First-principles data

Y2RuH2 [I4/mmm, #139] / DFT-PBE / cell volume per atom: 15.1 Å³ per atom
LiLa2CuO4 [P4/mmm, #123] / DFT-r2SCAN / cell volume per atom: 14.2 Å³ per atom
KAg2SbS4 [I-42m, #121] / DFT-r2SCAN / cell volume per atom: 25.4 Å³ per atom [experiment: volume 25.01 Å³/atom (diffraction)]
Cu2ZnSnS4 [I-42m, #121] / DFT-r2SCAN / cell volume per atom: 19.8 Å³ per atom [experiment: Cu2ZnSnS4 (I-4): volume 20.02 Å³/atom (293 K, diffraction)]
ordered CuTe0.5Se0.5 [P4mm, #99] / r2SCAN+rVV10 / cell volume per atom: 20.5 Å³ per atom
NaSnCl3 [R3c, #161] / DFT-PBEsol / cell volume per atom: 28.2 Å³ per atom
NaAcGeS4 [P21, #4] / DFT-r2SCAN / cell volume per atom: 28.1 Å³ per atom
Rh2B [Pnma, #62] / DFT-r2SCAN / cell volume per atom: 11.5 Å³ per atom
CsAlSe2 [C2/c, #15] / r2SCAN+rVV10 / cell volume per atom: 33.3 Å³ per atom
Sn4OSe3 [Pmn21, #31] / r2SCAN+rVV10 / cell volume per atom: 24.8 Å³ per atom
TiBF [Cmcm] / r2SCAN+rVV10 / cell volume per atom: 10.9 Å³ per atom
zinc-blende GaP / r2SCAN+rVV10 / cell volume per atom: 20.1 Å³ per atom [experiment: volume 20.24 Å³/atom (diffraction)]